Crystal & Symmetry & Case & Theory & Remark & Theoretical band gap [eV] & experiment \\
\hline
rhombohedral NaTlO₂ & R3̄m, no. 166 & - & PBE0@PBE & - & 2.43 & - \\
tetragonal Ge₂Si & I4₁/amd, no. 141 & +1% biaxial strain in the (001) plane & HSE06@PBE & doubtful: a single step from semilocal orbitals may not be sound here & 0.80 & - \\
cubic beryllium telluride (BeTe) & F4̄3m, no. 216 & +1.6% biaxial strain in the (001) plane, other dimensions held & DFT (PBEsol) & - & 1.74 & unstrained BeTe (F-43m): band gap 2.8 eV \\
alpha-magnesium hydride & - & at 2.5 GPa & rev-vdW-DF2 & - & 3.80 & - \\
rhombohedral cadmium germanium nitride (CdGeN₂) & R3̄m, no. 166 & on the lattice of ZnGeN2 & mBJ & - & 2.53 & - \\
cubic CsNa₃Cl₄ & Pm3̄m, no. 221 & - & DFT-LDA & - & 3.30 & - \\
zinc-blende BP & F-43m & -0.5% uniaxial strain along [110] & GW (G₀W₀@PBE) & - & 1.86 & unstrained BP (adamantine, F-43m): band gap 2.0 eV (300 K) \\
cubic rubidium (Rb) & Im3̄m, no. 229 & +2.4% biaxial strain in the (111) plane & vdW-DF-cx & - & 0.00 & unstrained Rb (Im-3m): band gap 0 eV (a metal, no gap) \\
HfSiC2 & P3m1 & -0.8% uniaxial strain along [1-100] & DFT (PBEsol) & - & 1.14 & - \\
MgO & Fm-3m & +1.5% shear strain between [110] and [001] & DFT (PBEsol) & - & 4.58 & unstrained MgO (Fm-3m): band gap 7.77 eV \\
CuAu-I GaAlAs₂ & - & -1.2% uniaxial strain along [001] & HSE06@PBE & - & 1.74 & - \\
H-phase Ti₂AlN & - & +1% biaxial strain in the (0001) plane, other dimensions held & DFT-LDA & - & 0.00 & unstrained Ti2AlN (MAX phase, P63/mmc): band gap 0 eV (a metal, no gap) \\
rock-salt cesium fluoride & - & - & PW91 & - & 5.60 & band gap 9.9 eV (rocksalt) \\
cubic carbon (C) & Fd3̄m, no. 227 & - & GW (G₀W₀@PBEsol) & - & 5.41 & band gap 5.47 eV (diamond, 300 K) \\
B2 IrAl & Pm3̄m, no. 221 & - & rev-vdW-DF2 & - & 0.00 & - \\
GaBP2 & R3m & +3% biaxial strain in the (0001) plane & r2SCAN+rVV10 & - & 0.90 & - \\
rutile GeO2 & P42/mnm & +3% biaxial strain in the (001) plane & GW (G₀W₀@PBE) & - & 3.39 & unstrained GeO2 (rutile, P42/mnm): band gap 4.68 eV \\
hexagonal LiBaAs & P6₃/mmc, no. 194 & - & HSE06@PBE & - & 1.46 & - \\
tetragonal Al₃BN₂P₂ & P4̄m2, no. 115 & +1.6% uniaxial strain along [001] & HSE06 hybrid DFT & - & 0.95 & - \\
tetragonal AgMo & P4/nmm, no. 129 & on the lattice of WMo & DFT (PBEsol) & - & 0.00 & - \\
AlBNP & P3m1 & at 4 GPa & r2SCAN meta-GGA & - & 1.44 & - \\
rock-salt barium sulfide & Fm3̄m, no. 225 & +1% biaxial strain in the (001) plane, other dimensions held & HSE06 hybrid DFT & - & 3.10 & unstrained BaS (Fm-3m): band gap 3.81 eV (an indirect gap, at an unstated temperature) \\
orthorhombic YSc₂AlN₄ & Cmmm, no. 65 & - & PBE0 & - & 1.96 & - \\
trigonal AgAl & P3̄m1, no. 164 & - & BLYP & - & 0.00 & - \\
cubic Mg₃PbSe₄ & Pm3̄m, no. 221 & - & SCAN & - & 0.00 & - \\
LaScO3 & P-6m2 & - & GW (G₀W₀@PBE) & - & 2.97 & LaScO3 (Pnma): band gap 6.0 eV (onset of optical conductivity) \\
hexagonal NbWCo₆ & P6̄m2, no. 187 & - & WC & - & 0.00 & - \\
tetragonal Al₂PSb & P4̄m2, no. 115 & +1.2% uniaxial strain along [110] & DFT-LDA & - & 0.56 & - \\
zinc-blende ZnS & F4̄3m, no. 216 & at 10 GPa & HSE06@PBE & - & 3.93 & ZnS (sphalerite, F-43m) at ambient pressure: band gap 3.54 eV (298 K) \\
tetragonal HfCo₂Si₂ & I4/mmm, no. 139 & - & WC & - & 0.00 & - \\
zinc-blende AlP & F-43m & - & r2SCANh & - & 2.43 & band gap 2.45 eV (300 K, indirect) \\
silver subfluoride (Ag₂F) & P3̄m1, no. 164 & +2% uniaxial strain along [1-100], other dimensions held & RPBE & - & 0.00 & unstrained Ag2F (hexagonal, P-3m1): band gap 0 eV (a metal, no gap) \\